DFT results

DFT (LDA) gives cubic RhIr3 (Pm-3m, #221) a volume of 14 Å³ per atom.
r2SCAN-L predicts that VFe3 (Pm-3m) (-0.5% uniaxial strain along [111]) (remark: doubtful) has a volume of 12 Å³ per atom.
DFT-r2SCAN gives W (Pm-3n) (-1.5% biaxial strain in the (001) plane) a volume of 16 Å³ per atom. In the lab, unstrained W (Pm-3n) shows a volume of 16.42 Å³/atom (diffraction).
r2SCAN+D3(BJ)-ATM+SOC gives tetragonal GaHg2AgTe4 (I-42m, #121) (+1.2% biaxial strain in the (001) plane) a volume of 33 Å³ per atom.